Computed values

compound, space group, case, method, remark, highest zone-center phonon frequency [cm⁻¹], experiment
ZrNb₄TaN₆, P3m1, -, PET-OMat-S (machine-learned potential), without LO-TO splitting, 535, -
InTe, P6₃/mmc, -, MACE-MPA-0+D3(BJ) (machine-learned potential), without LO-TO splitting, 197, -
CaTiO₂Se, Pmm2, -, SevenNet-0 (machine-learned potential), doubtful: it relaxed to a cell whose proportions differ from the given one's by over 8%; without LO-TO splitting, 798, -
monoclinic Ga₂O₃, -, -, DFT-PBEsol, without LO-TO splitting, 733, "highest zone-centre phonon = 766.9 cm⁻¹ (monoclinic beta, single crystal, 293 K, polarized micro-Raman)"
HfGeO₄, I4̄m2, -, DFT-PBEsol, without LO-TO splitting, 740, -
Cs3Sr, Pm-3m, -, optB88-vdW, without LO-TO splitting, 53, -
In2ScAlN4, I-42m, -, PET-MAD-S 1.6 (machine-learned potential), without LO-TO splitting, 663, -
RuCo₂NiSi₈, P4/mmm, -, MACE-MPA-0 (machine-learned potential), without LO-TO splitting, 366, -
Li₆CoMnN₄, I222, -, WC, doubtful; without LO-TO splitting, 714, -
ordered W₀.₅Mo₀.₅Se₂, -, 2D sheet, GFN1-xTB (tight binding), without LO-TO splitting, 308, -
La₂GaAlO₆, R3̄, -, SevenNet-0+D3(BJ) (machine-learned potential), without LO-TO splitting, 714, -
YTi₃N₄, Pm3̄m, -, DFT-PBE, without LO-TO splitting, 679, -